First-principles data

r2SCAN run on Ba2IrSiC6 in P-6m2 finished: average volume per atom = 16 Å³/atom
r2SCAN run on B20 MnSi in P213 finished: average volume per atom = 12 Å³/atom; vs expt.: volume 11.82 Å³/atom (diffraction)
r2SCAN+rVV10 run on PdSeCl in P4_2/mmc finished: average volume per atom = 22 Å³/atom
r2SCAN run on Tl12PtAc4 in Im-3m finished: average volume per atom = 30 Å³/atom
r2SCAN+rVV10 run on WVKO6 in Cm finished: average volume per atom = 14 Å³/atom
r2SCAN run on FeTl3I2F4 in P4/mmm finished: average volume per atom = 24 Å³/atom
r2SCAN+rVV10 run on LuHCl in P4/nmm finished: average volume per atom = 16 Å³/atom
r2SCAN run on TiYNaO4 in P-42_1m finished: average volume per atom = 12 Å³/atom
r2SCAN run on SnTaN3 in Cc finished: average volume per atom = 19 Å³/atom
PBEsol run on RhScH in P4/mmm finished: average volume per atom = 12 Å³/atom
r2SCAN run on NaC4N3 in P-1 finished: average volume per atom = 15 Å³/atom
PBE run on Li2MgIrSi in R3m finished: average volume per atom = 14 Å³/atom
r2SCAN run on PaPtP in P63/mmc finished: average volume per atom = 19 Å³/atom
r2SCAN+rVV10 run on SnMnCs2Cl6 in P4/mmm finished: average volume per atom = 30 Å³/atom
r2SCAN run on MoTaRbO6 in P1 finished: average volume per atom = 16 Å³/atom
r2SCAN run on PtScGe in Pnma finished: average volume per atom = 17 Å³/atom
HSE06 run on MgF2 in Pa-3 finished: average volume per atom = 10 Å³/atom; vs expt.: MgF2 (P42/mnm): volume 10.87 Å³/atom (diffraction)
r2SCAN+rVV10 run on Al2MgTe4 in I-4 finished: average volume per atom = 32 Å³/atom
r2SCAN run on CoFeY in Imma finished: average volume per atom = 16 Å³/atom
HSE06 run on NbRbO2 in P6_3/mmc finished: average volume per atom = 13 Å³/atom
r2SCAN run on K2CN2 in Cmc2_1 finished: average volume per atom = 19 Å³/atom
rev-vdW-DF2 run on Bi2TeF4 in R3m finished: average volume per atom = 19 Å³/atom
r2SCAN run on Zn2Li2KSi2 in R-3m finished: average volume per atom = 20 Å³/atom
r2SCAN run on ordered Mg0.5Zn0.5Pd in I4/mmm finished: average volume per atom = 15 Å³/atom